According to PBE, KLiZn2P2 (space group P-3m1) has a density of 3.30 g/cm³, an energy above competing phases of 39 meV/atom and a cohesive energy of 2.43 eV/atom.
At the r2SCAN level, Br2 Cl1 F3 Pb3 (space group Cmme, no. 67) (spin-paired calculation) shows a density of 7.38 g/cm³ and a cohesive energy of 3.59 eV/atom.
According to HSE06, Bi2 O1 Sr4 (space group I4/mmm, no. 139) has a calculated band gap of 1.44 eV.
According to r2SCAN+rVV10, Br3 Cs1 Tc1 (space group Pm-3m, no. 221) has a density of 4.78 g/cm³, an energy above competing phases of 242 meV/atom and a cohesive energy of 3.36 eV/atom.
According to PBE, Li1 Mg1 Mn2 Te4 (space group I-4, no. 82) has a volume of 31.7 Å³ per atom.
According to r2SCAN+U, Ca1 Cu1 Fe1 Na1 O4 (space group Pmmm, no. 47) has a largest atomic moment of 2.66 μB, a magnetisation of 0.00 T and a lead of parallel spins over the best other order of -4.4 meV per magnetic atom.
At the r2SCAN level, B4 Ir4 Y1 (space group P4_2/n, no. 86) shows a net moment of 0.00 μB per atom.
At the PBE force theorem level, Ge1 Mn1 Rh1 (space group Ima2, no. 46) (transition: Curie) shows a Curie-Weiss temperature by the force theorem of 778 K, a magnon bandwidth by the force theorem of 176 meV and a spin-wave stiffness by the force theorem of 172 meV Å². When Ge1 Mn1 Rh1 (C22 type, P-62m) is measured, the Curie-Weiss temperature is 675 K.
According to r2SCAN+rVV10, Co1 S1 Sb1 (space group Pca2_1, no. 29) has a volume of 16.4 Å³ per atom. As measured, Co1 S1 Sb1 (Pmn21) has a volume of 17.15 Å³/atom (diffraction).
According to r2SCAN, Co1 Ni1 Se2 (space group P-3m1, no. 164) has a shear modulus of 30 GPa and a Young's modulus of 81 GPa.
According to HSE06, Bi2 Br9 Rb3 (space group P321, no. 150) has a calculated band gap of 3.26 eV. In experiments on Bi2 Br9 Rb3 (orthorhombic, Pnma), the band gap is 2.62 eV.
At the r2SCAN+U+rVV10 level, orthorhombic YMnO3 shows a density of 5.65 g/cm³ and an energy above competing phases of -37 meV/atom. In the lab, YMnO3 (hexagonal, P63cm) shows a density of 5.14 g/cm³ (single crystal).
At the r2SCAN level, Cl6 Cs1 K1 Sr2 (space group Immm, no. 71) shows a density of 2.71 g/cm³, an energy above competing phases of 27 meV/atom and a cohesive energy of 3.89 eV/atom.
At the r2SCAN level, Co2 Gd1 Si2 (space group I4/mmm, no. 139) shows a density of 7.52 g/cm³, an energy above competing phases of -94 meV/atom, a cohesive energy of 5.29 eV/atom and a states at Fermi level of 0.41 per eV per atom.
According to r2SCAN+rVV10, O7 Se2 Tl4 (space group Cm, no. 8) has a shear modulus of 9 GPa and a Young's modulus of 25 GPa.
At the PBEsol+DMFT at 600 K with a fixed double counting level, Ni1 S4 Ti2 (space group C2/m, no. 12) shows a magnetic ions' share of the states at the poorer edge of the gap by DMFT, taken as 0 if there is no gap or a wide band sets it of 0.0 %.
According to r2SCAN+U+V (U and V by linear response), Br2 Fe1 (space group Pnma, no. 62) (element: Fe) has a largest moment of an atom by r2SCAN+U+V of 3.69 μB.
At the HSE06 level, CaTm2O4 (space group Pnma) (remark: 4f levels left out) shows a calculated band gap of 5.48 eV.
At the HSEsol level, Ag1 Bi1 Se2 (space group P-3m1, no. 164) shows a net moment of 0.00 μB per atom.
According to RPBE, ordered Rb0.2Li0.8F (space group I4_1/amd, no. 141) (compare: mixture) has a volume in RPBE of 12.60 Å³ per atom and a formation energy in RPBE of -2.751 eV per atom.
According to r2SCAN, Cu2 O4 Si1 (space group I-42m, no. 121) has an energy of formation of -1.62 eV per atom.
According to r2SCAN, ZrW2O6 (space group P42/mnm) has a shear modulus of 95 GPa and a Young's modulus of 252 GPa.
According to r2SCAN, Hf2NiS (space group P63/mmc) has a volume of 17.6 Å³ per atom.
At the r2SCAN+rVV10 level, As2 Ba1 Th1 (space group P6_3/mmc, no. 194) shows a bulk modulus of 62 GPa.
At the r2SCAN+rVV10 level, Bi2 I1 K1 O3 (space group R3m, no. 160) shows an energy of formation of -1.31 eV per atom.
According to r2SCAN+U, Fe1 Mg2 O6 Os1 (space group R3, no. 146) has a density of 6.28 g/cm³ and an energy above competing phases of 16 meV/atom.
At the r2SCANh level, Ag1 F6 K2 (space group I4/mmm, no. 139) shows a volume of 15.7 Å³ per atom.
At the r2SCAN+rVV10 level, Al1 Cr2 O6 V1 (space group R3, no. 146) shows an energy of formation of -2.74 eV per atom.
At the r2SCAN level, Be1 Cs2 Cu1 F6 (space group P-1, no. 2) shows a volume of 17.6 Å³ per atom.
According to HSE06, Mo3Se2S4 (space group Cmcm) has a calculated least direct gap of 1.62 eV.
According to PBE, Al1 K1 S4 Si1 (space group I-4, no. 82) has a net moment of 0.00 μB per atom.
At the HSE06 level, zircon-type ScVO4 (space group I4_1/amd, no. 141) shows a calculated band gap of 4.17 eV. When ScVO4 (I41/amd) is measured, the optical gap is 3.49 eV (77 K, lowest band of the luminescence excitation spectrum).